Computed values

Task: estimate the GGA-PBEsol result for Pt2CuAl (P4/mmm) (remark: without LO-TO splitting).
Answer: ω_max(Γ) 265 cm-1

Task: estimate the GGA-PBEsol result for NaH (Fm-3m) (+1% biaxial strain in the (001) plane).
Answer: cell volume per atom 14 Å^3/atom
Experiment gives unstrained NaH (Fm-3m) a volume of 14.53 Å³/atom (diffraction).